## rock-salt boron nitride
DFT-LDA results
volume per atom: 5.2 Å³ per atom
lab value: BN (F-43m): volume = 5.91 Å³/atom (diffraction)

## BaCuNiSb2 in I-4m2
MACE-MPA-0 (machine-learned potential) results
volume per atom: 23.8 Å³ per atom

## LiS (lithium disulfide) in P-62m
PBE+D3 results
volume per atom: 16.2 Å³ per atom

## LiNiP in Pnma
PET-OMat-S (machine-learned potential) results
volume per atom: 12.4 Å³ per atom

## PbSi4C3Ge2 in R3m
GFN1-xTB (tight binding) results
volume per atom: 16.1 Å³ per atom

## HfSiC2 in P63mc
WC results
volume per atom: 13.2 Å³ per atom

## wurtzite CdTe in P63mc, -3% biaxial strain in the (0001) plane
SevenNet-0 (machine-learned potential) results
volume per atom: 35.3 Å³ per atom
lab value: unstrained CdTe (F-43m): volume = 34.01 Å³/atom (diffraction)

## Fe2GaP in P21, biaxial ε_∥ = +3%, (001) plane
PET-OMat-S (machine-learned potential) results
volume per atom: 12.2 Å³ per atom

## B2NP in R3m, biaxial ε_∥ = +2%, (0001) plane
DFT-LDA results
volume per atom: 8.9 Å³ per atom

## rock-salt PbTe in Fm-3m, +0.75% uniaxial strain along [111]
CHGNet 0.3.0 (machine-learned potential) results
volume per atom: 35.5 Å³ per atom
lab value: unstrained PbTe (Fm-3m): volume = 33.73 Å³/atom (diffraction)

## ZrS2 in P21/c
PET-OMAD-S (machine-learned potential) results
volume per atom: 19.8 Å³ per atom

## ordered W0.25Mo0.75Te2 in P-6m2
rev-vdW-DF2 results
volume per atom: 25.4 Å³ per atom

## SiZr2TiO8 in P-4m2
MACE-MPA-0 (machine-learned potential) results
volume per atom: 10.9 Å³ per atom

## ZnS in P3m1
MACE-MPA-0+D3(BJ) (machine-learned potential) results
volume per atom: 19.5 Å³ per atom
lab value: ZnS (10-layer polytype, P63mc): volume = 19.76 Å³/atom (diffraction)

## HfNb2N3 in I4/mmm, biaxial ε_∥ = +1%, (110) plane
r2SCAN meta-GGA results
volume per atom: 11.3 Å³ per atom

## rock-salt PbSe in Fm-3m
optB88-vdW results
volume per atom: 31.0 Å³ per atom
lab value: volume = 28.45 Å³/atom (120 K, diffraction)

## Au3Zn in Pm-3m
PET-OMAD-S (machine-learned potential) results
volume per atom: 16.1 Å³ per atom
lab value: Au3Zn (Cmce): volume = 16.26 Å³/atom (diffraction)

## zinc-blende aluminum phosphide in F-43m, at 3 GPa
RPBE+D3 results
volume per atom: 19.9 Å³ per atom

## cubic rubidium lead bromide
DFT (PBEsol) results
volume per atom: 40.5 Å³ per atom

## RuIr2Co in C2/m, biaxial ε_∥ = -1.6%, (001) plane
MACE-MPA-0 (machine-learned potential) results
volume per atom: 13.3 Å³ per atom

## β-quartz silica, biaxial ε_∥ = +0.8%, (11-20) plane
MACE-MPA-0 (machine-learned potential) results
volume per atom: 14.1 Å³ per atom
lab value: unstrained SiO2 (P6222): volume = 13.23 Å³/atom (diffraction)

## MoSeTe in R3m
SevenNet-0+D3(BJ) (machine-learned potential) results
volume per atom: 22.3 Å³ per atom

## Ba3Mo2O7 in I4/mmm
PET-OMAD-S (machine-learned potential) results
volume per atom: 14.3 Å³ per atom

## ordered CdS0.5Te0.5 in R3m, at 0.5 GPa
DFT (PBEsol) results
volume per atom: 29.1 Å³ per atom